Crystal, Symmetry, Case, experiment, Theory, Remark, Result
hexagonal close-packed Ir, -, (0001) in-plane biaxial strain of +1%, -, GFN1-xTB (tight binding), -, lowest zone-centre optic mode frequency (negative when imaginary) 66.02 cm⁻¹
rhombohedral ordered Ge₁.₅Si₁.₅N₄, R-3m, -, -, PET-OMAD-S+D3(BJ) (machine-learned potential), -, "elastic modulus C44 188.2 GPa; VRH Poisson's ratio 0.193; Vickers hardness (empirical model) 31.51 GPa; speed of sound (longitudinal, polycrystalline) 9.978 km/s; transverse wave speed cT in a polycrystalline solid 6.155 km/s; Debye temperature ΘD from the average sound velocity 974.8 K"
rhombohedral CeTi, R-3m, -, -, PBEsol, -, ΔHf 0.27 eV per atom
trigonal LaScO₃, P3m1, at 2 GPa, LaScO3 (Pnma) at ambient pressure: band gap = 6.0 eV (onset of optical conductivity), PBEsol, -, theoretical smallest direct gap 3.836 eV
rhombohedral Li₈ZrO₆, R-3, -, -, rSCAN, -, directionally averaged hole effective mass (harmonic mean) 1.358 m_0
KCr3O8, C2/m, -2% uniaxial strain along [001], -, LDA, -, magnetization M 0.25 Bohr magnetons per atom
Cr2OSI2, Pmm2, at 3 GPa, -, r²SCAN, -, maximum local spin moment 3.084 μB
zincblende Si₀.₅Ge₀.₅, -, -, "Si0.5Ge0.5 (alloy, amorphous): optical gap = 1.43 eV (film, hydrogenated a-Si,Ge:H, about 50 at.% Ge, magnetron sputtered, Tauc plot)", GW (G0W0@PBE), -, theoretical Eg 1.01 eV
trigonal ordered HgSe₀.₅Te₀.₅, P3m1, -, -, PBEsol, -, ΔHf -0.16 eV per atom
tetragonal PdNi₉Al₂, P4/mmm, (001) in-plane biaxial strain of -1%, -, PBE, -, lattice parameter a 3.564 Å; lattice parameter c 10.85 Å; mass density 8.295 g cm⁻³; average distance from each atom to its closest neighbor 2.515 Å; shortest bond length from Al to its first coordination sphere 2.515 Å; maximum first-shell Al–neighbour separation r_max 2.520 Å
α-HFeO₂, -, ferromagnetic (010) planes stacked antiferromagnetically, -, PBE, -, magnetization M 0.00 Bohr magnetons per atom
orthorhombic MnCoPd₂, Pmmm, (100) in-plane biaxial strain of +2.4%, -, revPBE, -, density of states N(E) averaged over approximately EF ± 0.2 eV 0.823 states/eV per atom; average electron speed at the Fermi level 3.196 10⁵ m/s; spin polarization around the Fermi energy -63.29 %; maximum local spin moment 3.699 μB
ZrSi2N4, I-42d, -, -, PBE, -, volume per atom 10.7 Å3/atom
A-site-ordered perovskite CaCu₃Ru₄O₁₂, -, -, -, LAK, doubtful: the cell isn't fully relaxed, theoretical Eg 0.00 eV
rhombohedral Eu₂Cd₆Zn₁₁, R-3m, -, -, PBE+U, -, ΔHf -0.15 eV per atom
InSb, P4/mmm, at 1.5 GPa, -, PBEsol, -, (V − V0)/V0 -2.733 %